Task: estimate the r²SCAN+D4 result for strontium hexaferrite (SrFe$_{12}$O$_{19}$) (remark: without LO-TO splitting).
Answer: highest zone-center phonon frequency 705 cm⁻¹
Measurements on SrFe12O19 (hexagonal M-type hexaferrite, P63/mmc) find a highest zone-centre phonon of 734 cm⁻¹ (film, 300 K, Raman).

Q: What does RPBE give for langasite-type strontium tantalum gallium silicate?
A: The static dielectric constant is 15.6.
Measurements on it find a static permittivity of 13.1 (Ca3Ga2Ge4O14 type, single crystal, in the basal plane).

Q: What does PET-MAD, Reuss's bound at 300 K, on a structure that the potential relaxed and DFT didn't give for BaV$_{2}$O$_{6}$·H$_{2}$O (P2$_{1}$2$_{1}$2$_{1}$)?
A: The bulk modulus is 30 GPa.

Q: What does PBEsol with ACBN0's U's give for Li2In2GeS6 (Cc) (on the r2SCAN structure)?
A: The calculated band gap is 3.03 eV.
As measured, it has a band gap of 3.45 eV.

Q: What does r²SCAN+rVV10 give for spinel cobalt(II) chromite (Fd$\bar{3}$m)?
A: The cohesive energy is 5.58 eV per atom.

Task: estimate the OFR2 result for thallium selenide iodide (Tl$_{6}$SeI$_{4}$) (P4/mnc).
Answer: calculated least direct gap 1.55 eV
Measurements on it find a band gap of 1.86 eV (tetragonal, direct).

Task: estimate the PBE0 result for silicon hexaboride (SiB$_{6}$) (Pm$\bar{3}$m).
Answer: calculated band gap 1.11 eV
As measured, SiB6 (Pnnm) has a band gap of 0.5 eV (approximate).

Task: estimate the optB86b-vdW result for dysprosium sesquisulfide (Dy$_{2}$S$_{3}$) (Pnma).
Answer: lattice constant a 7.245 Å, lattice constant b 3.863 Å and lattice constant c 15.083 Å
In the lab, Dy2S3 (Pnma) shows a = 10.624, b = 3.866, c = 10.444 Å (X-ray diffraction, on the paper's own axes).

Task: estimate the SCAN result for GeS$_{3}$Sn (P2$_{1}$/c).
Answer: lattice constant a 7.431 Å, lattice constant b 10.696 Å, lattice constant c 6.845 Å and cell angle β 106.29 degrees
In experiments on it, b = 10.22, c = 6.873 Å (on the paper's own axes).

Task: estimate the r²SCAN0 result for MAX-phase GaNTi$_{2}$.
Answer: bulk modulus 189 GPa
As measured, GaNTi2 (P63/mmc) has a bulk modulus of 189 GPa (anvil cell compression).

Q: What does HSE06 give for calcium tantalum oxynitride (CaTaO$_{2}$N) (Pmc2$_{1}$)?
A: The lattice constant a is 7.773 Å, the lattice constant b is 5.557 Å and the lattice constant c is 5.664 Å.

Q: What does PBE give for NbNi3 (Pmmn)?
A: The volume is 12.4 Å³ per atom.
In the lab, it shows a volume of 12.44 Å³/atom (diffraction).

Task: estimate the rVV10 result for manganese(II) metasilicate (MnSiO$_{3}$) (P2$_{1}$/c).
Answer: volume 11.9 Å³ per atom
When it is measured, the volume is 11.39 Å³/atom (diffraction).

Task: estimate the r²SCAN, at 300 K with vibrations result for FeGeH$_{6}$O$_{6}$ (P1).
Answer: volume 7.7 Å³ per atom

Task: estimate the PBE+D3 result for YMnO3 (P63cm).
Answer: lattice constant a 6.100 Å and lattice constant c 11.478 Å
Experiment gives YMnO3 (P63cm) a = 6.139, c = 11.426 Å (single crystal, powder X-ray diffraction of ground crystal).

Task: estimate the AM05 result for C1b MnNiSb.
Answer: net magnetic moment 1.33 μB per atom
Experimentally, MnNiSb (F-43m) has a saturation moment per atom of 1.317 μB (half-Heusler, MgAgAs-type C1b, single crystal, 2 K, SQUID-VSM magnetometry).

Task: estimate the r²SCAN result for rock-salt cerium mononitride.
Answer: lattice constant a 5.080 Å
As measured, it has a = 5.01 Å (NaCl type, structure type probable).

Q: What does vdW-DF-cx give for zinc-blende ZnS (F-43m)?
A: The TO phonon at Γ is 276 cm⁻¹.
Experiment gives it a zone-centre TO phonon of 34.2 meV (zincblende, 4 K).

Q: What does PBE+D3 give for dilithium molybdate (Li$_{2}$MoO$_{4}$) (R$\bar{3}$)?
A: The formation energy is -2.20 eV per atom.
When it is measured, the formation enthalpy is -1520 kJ/mol (298.15 K, National Bureau of Standards evaluation of thermochemical measurements).

Q: What does rVV10 give for clathrate-I Au$_{3}$Ba$_{4}$Ge$_{20}$?
A: The lattice constant a is 11.060 Å.
In experiments on it, a = 10.797 Å (clathrate type I, 298 K).

Q: What does PBE give for zircon-type yttrium vanadate?
A: The calculated least direct gap is 2.90 eV.
Measurements on it find a band gap of 3.8 eV (zircon, single crystal, optical absorption and reflectance).

Task: estimate the vdW-DF-cx result for IrNb (P4/mmm).
Answer: lattice constant a 2.845 Å and lattice constant c 3.862 Å
Experimentally, it has a = 2.848, c = 3.863 Å (diffraction).

Q: What does PBE+D3 give for AuEuSb (P6$_{3}$/mmc)?
A: The longitudinal speed of sound is 3.10 km/s, the transverse speed of sound is 1.72 km/s and the Debye temperature is 191 K.

Q: What does PBE0 give for Ba$_{2}$GdInSe$_{5}$ (Cmc2$_{1}$)?
A: The calculated band gap is 2.75 eV.
In experiments on it, the band gap is 2.24 eV (diffuse reflectance).

Task: estimate the r²SCAN-L result for AuHf (P4/nmm).
Answer: formation energy -0.51 eV per atom

Q: What does AM05 give for δ-vanadium mononitride?
A: The volume is 8.4 Å³ per atom.
In experiments on VN (Fm-3m), the volume is 8.79 Å³/atom (diffraction).

Q: What does SCAN give for Ti2CS (P63/mmc)?
A: The isotropic shear modulus is 143 GPa, the isotropic Young's modulus is 344 GPa, the isotropic Poisson's ratio is 0.201, the elastic constant C11 is 356 GPa, the elastic constant C12 is 103 GPa and the elastic constant C13 is 106 GPa.
Experiment gives it a shear modulus of 125 GPa (hexagonal 211 MAX phase, ceramic, 300 K, ultrasonic echo-pulse), a Young's modulus of 316 GPa (polycrystal) and a Poisson's ratio of 0.16 (211 MAX phase).

Q: What does r²SCANh give for NaS$_{2}$Yb (R$\bar{3}$m)?
A: The lattice constant a is 3.925 Å and the lattice constant c is 19.641 Å.
Measurements on it find a = 3.91, c = 20 Å (diffraction).

Q: What does BLYP give for BaTm2CuO5 (Pnma)?
A: The electronic permittivity is 6.21.

Task: estimate the revPBE+D3 result for full-Heusler Ni2HfSn (Fm-3m).
Answer: lattice constant a 6.194 Å
Experiment gives Ni2HfSn (Fm-3m) a = 6.237 Å (AlCu2Mn type, powder).

Task: estimate the rVV10 result for beryllium aluminum oxide (BeAl$_{2}$O$_{4}$) (Pnma).
Answer: formation energy -3.14 eV per atom
Measurements on it find a formation enthalpy of -2300.8 kJ/mol, or -3.4066 eV/atom (chrysoberyl, 298.15 K).

Task: estimate the LDA result for AsCeRh (Pnma).
Answer: lattice constant a 7.295 Å, lattice constant b 4.310 Å and lattice constant c 7.195 Å
Experimentally, it has a = 7.535, b = 4.308, c = 7.365 Å (diffraction, on the paper's own axes).